GGA-PBEsol gives RhNiAl2 (P4/mmm) a lattice parameter a of 2.929 angstrom, a c lattice constant of 5.815 angstrom, a theoretical density of 7.174 g/cm3 and a mean nearest-neighbour (NN) spacing of 2.513 angstrom.

In the lab, ScSb (Fm-3m) shows a = 5.852 Å (diffraction). GGA-PBEsol gives rock-salt ScSb (Fm-3m) a lattice parameter a of 5.804 angstrom, a theoretical density of 5.665 g/cm3, a mean nearest-neighbour (NN) spacing of 2.902 angstrom, a minimum first-shell distance around Sc of 2.902 angstrom and a distance from Sc to its farthest first-shell neighbor of 2.902 angstrom.

In experiments on CsK2Sb (Fm-3m), a = 8.61 Å (DO3 type, cubic). GGA-PBEsol predicts that CsK2Sb (Fm-3m, cubic) has a lattice parameter a of 8.554 angstrom, a theoretical density of 3.533 g/cm3, a mean nearest-neighbour (NN) spacing of 3.704 angstrom, a minimum first-shell distance around K of 3.704 angstrom and a distance from K to its farthest first-shell neighbor of 3.704 angstrom.

Experiment gives ZnO (hexagonal, P63mc) at ambient pressure a density of 5.7 g/cm³ (293 K). Experiment gives ZnO (wurtzite, P63mc) at ambient pressure a = 3.249, c = 5.207 Å (300 K). GGA-PBEsol gives wurtzite ZnO (P63mc) (at 6 GPa) a lattice parameter a of 3.197 angstrom, a c lattice constant of 5.159 angstrom, a theoretical density of 5.918 g/cm3, a mean nearest-neighbour (NN) spacing of 1.949 angstrom, a minimum first-shell distance around Zn of 1.949 angstrom and a distance from Zn to its farthest first-shell neighbor of 1.955 angstrom.

When Cs2AgBiCl6 (Fm-3m) is measured, a = 10.775 Å (powder X-ray diffraction at room temperature). r²SCAN predicts that cubic Cs2AgBiCl6 has a lattice parameter a of 10.81 angstrom, a theoretical density of 4.184 g/cm3 and a mean nearest-neighbour (NN) spacing of 2.922 angstrom.

GGA-PBEsol predicts that TiAgAl2 (I-4m2, tetragonal) has a lattice parameter a of 3.887 angstrom, a c lattice constant of 8.454 angstrom, a theoretical density of 5.453 g/cm3 and a mean nearest-neighbour (NN) spacing of 2.748 angstrom.

Experimentally, PbSe (cF8, Fm-3m) at ambient pressure has a = 6.12 Å. Experimentally, PbSe (rock salt, Fm-3m) at ambient pressure has a density of 8.26 g/cm³. r²SCAN predicts that clausthalite (PbSe) (at 2 GPa) has a lattice parameter a of 6.106 angstrom, a theoretical density of 8.351 g/cm3, a mean nearest-neighbour (NN) spacing of 3.053 angstrom, a minimum first-shell distance around Pb of 3.053 angstrom, a distance from Pb to its farthest first-shell neighbor of 3.053 angstrom and a ΔV/V0 of -3.510 %.

Experimentally, LaB6 (Pm-3m) has a = 4.157 Å (CaB6 type) and a density of 4.76 g/cm³ (cubic, 298 K). GGA-PBEsol gives LaB6 (Pm-3m, cubic) a lattice parameter a of 4.130 angstrom, a theoretical density of 4.803 g/cm3, a mean nearest-neighbour (NN) spacing of 1.847 angstrom, a minimum first-shell distance around B of 1.649 angstrom and a distance from B to its farthest first-shell neighbor of 1.754 angstrom.